- ScNb3O6 (P6322): G0W0 with spin-orbit coupling theoretical band gap 2.07 eV
- monoclinic Hf1 O8 Pb3 (No. 12): HSE06 theoretical band gap 1.71 eV
- trigonal Ge1 O6 Te1 Zn1 (No. 149): HSE06 theoretical least direct gap 4.12 eV
- monoclinic K4 O1 Rb2 (No. 11): r2SCAN volume 61.9 Å³ per atom
- monoclinic La1 O4 Ta1 (No. 15): r2SCAN (remark: without LO-TO splitting) highest zone-center phonon frequency 803 cm⁻¹ [experiment: La1 O4 Ta1 (P21/c): highest zone-centre phonon = 832 cm⁻¹ (polycrystal, 97.5% dense, infrared reflectivity fit)]
- Zr6Al3BC7 (R3m): r2SCAN volume 12.8 Å³ per atom
- orthorhombic Na1 S1 Tl1 (No. 62): PBEsol density 5.98 g/cm³, energy above competing phases 36 meV/atom
- orthorhombic Be2 H1 P1 (No. 63): r2SCAN net magnetic moment 0.00 μB per atom